{"compound": "double perovskite IrLa₂MgO₆", "method": "r2SCAN", "lattice parameter a [Å]": 5.547, "cell parameter along the b axis [Å]": 5.604, "unit-cell parameter c [Å]": 9.704, "ρ [g/cm³]": 7.886, "average nearest-neighbour interatomic distance [Å]": 2.094, "β (conventional cell) [°]": 124.5, "measured": "a = 5.587, b = 5.624 Å (300 K, powder XRD, on the paper's own axes)"}
{"compound": "Ti₃La₄O₁₂", "space_group": "R3̄, No. 148", "system": "Hf_Ti defect (site 2 of 2), 1 out of 6", "method": "r2SCAN", "lattice parameter a [Å]": 5.607, "unit-cell parameter c [Å]": 26.27, "⟨dNN⟩ (dopant site, 6-fold coordination) [Å]": 2.071, "volume change per atom [%]": 1.837}
{"compound": "Al₂PAs", "space_group": "Pmn2₁, No. 31", "method": "HSE06", "lattice parameter a [Å]": 3.932, "cell parameter along the b axis [Å]": 13.62, "unit-cell parameter c [Å]": 6.458, "ρ [g/cm³]": 3.069, "average nearest-neighbour interatomic distance [Å]": 2.390, "shortest interatomic distance [Å]": 2.369}
{"compound": "MoTa₇", "space_group": "P1̄, No. 2", "method": "PBEsol", "lattice parameter a [Å]": 3.254, "cell parameter along the b axis [Å]": 4.616, "unit-cell parameter c [Å]": 9.648}
{"compound": "HfMoN", "space_group": "P3m1", "system": "P substituting for N, 1 in 9", "method": "r2SCAN", "lattice parameter a [Å]": 3.187, "unit-cell parameter c [Å]": 4.792, "⟨dNN⟩ (dopant site, 6-fold coordination) [Å]": 2.571, "volume change per atom [%]": 2.533}
{"compound": "NiCoMnSe₃", "space_group": "P2₁/m, No. 11", "method": "r²SCAN+rVV10", "remark": "doubtful", "lattice parameter a [Å]": 6.919, "cell parameter along the b axis [Å]": 3.511, "unit-cell parameter c [Å]": 9.378, "ρ [g/cm³]": 6.088, "average nearest-neighbour interatomic distance [Å]": 2.370, "β (conventional cell) [°]": 101.4}
{"compound": "BaMg₂AsBi", "space_group": "Cm, No. 8", "method": "HSE06", "lattice parameter a [Å]": 8.098, "cell parameter along the b axis [Å]": 4.680, "unit-cell parameter c [Å]": 8.012, "ρ [g/cm³]": 5.139, "average nearest-neighbour interatomic distance [Å]": 2.895, "average nearest-neighbor distance around As (CN = 4) [Å]": 2.781}
{"compound": "PdPtTe₂Se₂", "space_group": "P2₁/c, No. 14", "method": "r2SCAN", "lattice parameter a [Å]": 6.452, "cell parameter along the b axis [Å]": 6.410, "unit-cell parameter c [Å]": 6.462, "ρ [g/cm³]": 8.914, "average nearest-neighbour interatomic distance [Å]": 2.613, "β (conventional cell) [°]": 94.98}